formula; space group; theory; V/N [Å³ per atom]; measured
Mg₃MnO₄; I4/mmm; r2SCAN+U; 9.8; -
CsHAs2O6; I-4; r²SCAN; 22.2; -
LiBi₂SbO₆; P2₁/c; HSE06; 12.8; -
(AsCl₃)(AsF₃); P1̄; r2SCAN+rVV10; 22.2; -
BaRuO₂N; P4/mmm; r2SCAN+rVV10; 12.8; -
V₅Sn₃Sb; P6₃/mcm; PBEsol; 16.9; -
Li2Hg3S4; P-1; r2SCAN+rVV10; 21.5; -
ZnGaSbTe; Pmm2; r2SCAN+rVV10; 28.3; -
Cr₂SeSI₂; Imm2; r2SCAN+rVV10; 26.2; -
PbCo₂(HPO₃)₃; R3m; r2SCAN+U; 11.6; volume 11.55 Å³/atom (293 K, diffraction)
Sr₂GeWO₆; R3; r2SCAN+rVV10; 15.1; -
TlCoF₄; P4/mmm; r2SCAN+U; 15.6; -
cubic antiperovskite Ca₃AsN; -; r²SCAN; 21.3; Ca3AsN (Pnma): volume 21.45 Å³/atom (diffraction)
BiCoO3; Pcca; r²SCAN; 13.8; -
PrOs₄Si₂; P4₂/mnm; PBE; 16.3; -
KCdBr₃; R3c; r²SCAN; 31.9; -